Computed values

SrPbZr2O6 (I-42m); DFT-PBE (remark: doubtful: it includes the strain energy of another functional's geometry); formation energy -2.90 eV per atom
Ta2NbCN2 (P3m1); DFT-PBE; density of states within about 0.2 eV of the Fermi level 0.410 states/eV per atom; Drude plasma energy (mean over directions) 3.869 eV; Drude plasma energy (in the basal plane) 4.635 eV; Drude plasma energy (along c) 1.389 eV; resistivity times mean free path, ρλ (mean over directions) 14.18 10⁻¹⁶ Ω m²; resistivity times mean free path, ρλ (in the basal plane) 9.901 10⁻¹⁶ Ω m²
trigonal InGaAl₂P₄ (#156); DFT-PBEsol; density 3.493 g/cm³; mean distance to the nearest neighbour 2.385 Å; lattice constant a 3.922 Å; lattice constant c 12.93 Å; mean distance from the P site to its 4 nearest neighbours 2.411 Å
PtCd$_{2}$ (No. 225), constrained to the PtGa$_{2}$ lattice; DFT-PBE; mean distance to the nearest neighbour 2.602 Å; mean distance from the Cd site to its 4 nearest neighbours 2.602 Å
Ge$_{2}$ZrSnO$_{6}$ (No. 160), +2% (10$\bar{1}$0) biaxial strain; GW (G0W0 from PBE); theoretical smallest direct gap 4.450 eV
2H-SiC (P63mc), -0.75% biaxial strain in the (0001) plane; DFT (LDA); volume 10.1 Å³ per atom [measured: unstrained SiC (P63mc): volume = 10.34 Å³/atom (diffraction)]
InP (indium(III) phosphide) (No. 187); PBE+D3(BJ); density of states within about 0.2 eV of the Fermi level 0.504 states/eV per atom; mean Fermi velocity 8.284 10⁵ m/s; energy relative to the wurtzite structure 340.1 meV/atom
AlInN$_{2}$ (No. 160), -1% (0001) biaxial strain; PET-OMAD-S (machine-learned potential); energy relative to the unstrained cell 2.675 meV/atom; mean in-plane stress, positive in tension -3.348 GPa
Pd$_{4}$GeSi (No. 174), (0001) biaxial strain, ε$_{∥}$ = -2.25%, ε$_{⊥}$ = 0; DFT-PBE; density of states within about 0.4 eV of the Fermi level 0.215 states/eV per atom; energy relative to the unstrained cell 18.91 meV/atom; mean in-plane stress, positive in tension -9.458 GPa
TaTi$_{2}$SnSe$_{8}$ (No. 10), sheared by +1.12% between the [100] and [010] axes; PBE+D3(BJ); density of states within about 0.4 eV of the Fermi level 0.368 states/eV per atom; energy relative to the unstrained cell 0.346 meV/atom; shear stress 0.437 GPa
MnP-type PtGe (Pnma), -2% uniaxial strain along [010]; r²SCAN+rVV10; density of states within about 0.2 eV of the Fermi level 0.233 states/eV per atom
Y$_{3}$NiAlS$_{7}$ (No. 173), non-spin-polarized; DFT-PBE; energy relative to the ferromagnetic start 207.1 meV per Ni atom
MoSSe, nanosheet, biaxial strain ε$_{∥}$ = +2%; DFT-PBE; theoretical band gap 1.15 eV
YTaO$_{4}$ (yttrium orthotantalate) (No. 4), -1% (001) biaxial strain; DFT-PBEsol; volume 11.6 Å³ per atom [measured: unstrained YTaO4 (P2/c): volume = 12.25 Å³/atom (diffraction)]
ZrNbCN (No. 160); PET-OMAD-S (machine-learned potential); formation energy -1.25 eV per atom
Co$_{3}$Pd$_{2}$Ni$_{2}$ (No. 160); PET-OMat-S (machine-learned potential); lowest optical phonon at the zone centre (negative if imaginary) 52.50 cm⁻¹
fluorite hafnium dioxide; GW (G0W0 from PBE); theoretical smallest direct gap 5.185 eV [measured: HfO2 (phase not stated): smallest direct gap = 5.9 eV]
NbW$_{2}$MoSi$_{8}$ (No. 65), -1.5% (100) biaxial strain; DFT (r2SCAN); lattice constant a 4.584 Å; lattice constant b 7.778 Å; lattice constant c 8.982 Å; density 8.102 g/cm³; mean distance to the nearest neighbour 2.580 Å; shortest distance from Si to its first shell of neighbours 2.571 Å
BaCoSO (Cmcm), +1.5% uniaxial strain along [010]; DFT-PBEsol (remark: doubtful); spin polarisation near the Fermi level -48.43 %
SnPbGe$_{2}$ (No. 115); SCAN (remark: doubtful); density of states within about 0.2 eV of the Fermi level 0.097 states/eV per atom
W$_{4}$SSe$_{7}$ (No. 156), +1.6% (0001) biaxial strain; DFT (LDA); hole mass (harmonic mean over directions) 0.943 m_e
L12 Ni$_{3}$Fe (No. 221); DFT-PBE; volume 11.1 Å³ per atom [measured: volume = 11.14 Å³/atom (diffraction)]
BaCaSn$_{2}$O$_{6}$ (No. 123); DFT (LDA); lowest optical phonon at the zone centre (negative if imaginary) -135.3 cm⁻¹
rutile ferrous fluoride (No. 136); DFT-PBE (remark: not the ground state); net magnetic moment 1.33 μB per atom [measured: FeF2 (amorphous): saturation moment per atom = 1.3 μB (film, approximate; saturated at high field, below 21 K, magnetization)]